First-principles data

DFT-r2SCAN run on Co5GaC2 (space group Immm), +0.5% biaxial strain in the (001) plane (remark: doubtful: it relaxed to a cell whose proportions differ from the given one's by over 8%) finished: magnetization M = 0.00 Bohr magnetons per atom
DFT (LDA) run on Ir2Fe (space group P-3m1), spins parallel finished: magnetization M = 0.61 Bohr magnetons per atom
TM run on Mn2CaP2 (space group I4/mmm), +0.5% biaxial strain in the (001) plane finished: magnetization M = 0.48 Bohr magnetons per atom
PBEsol+SOC run on NiKSbBr2Cl4 (space group C2) finished: magnetization M = 0.22 Bohr magnetons per atom
DFT-PBEsol run on CrPt3 (space group I4/mmm), spins alternating (100) planes finished: magnetization M = 0.00 Bohr magnetons per atom; vs experimental value: CrPt3 (Pm-3m): net moment 0.63 μB/atom (from the magnetisation, on an annealed alloy)
DFT-PBEsol run on AuPd6Fe2 (space group Fmmm), spins alternating (010) planes finished: magnetization M = 0.00 Bohr magnetons per atom
DFT-r2SCAN run on Al5Mn2Mo (space group I4/mmm), -3% uniaxial strain along [100] finished: magnetization M = 0.64 Bohr magnetons per atom
DFT-r2SCAN run on Ni2PdPt2Co3 (space group Pmmm), +1.2% uniaxial strain along [001] finished: magnetization M = 1.10 Bohr magnetons per atom
HISS run on Co4IrZr (space group F-43m) finished: magnetization M = 1.18 Bohr magnetons per atom
DFT-r2SCAN run on Rh2FeTe4 (space group P-1) finished: magnetization M = 0.00 Bohr magnetons per atom
DFT-HSE06 run on Cr2NbSe5S (space group Cm), +1% uniaxial strain along [010] finished: magnetization M = 0.61 Bohr magnetons per atom
r2SCAN+D3(BJ) run on NbTiVS6 (space group Cm), -2.25% uniaxial strain along [010], other dimensions held finished: magnetization M = 0.22 Bohr magnetons per atom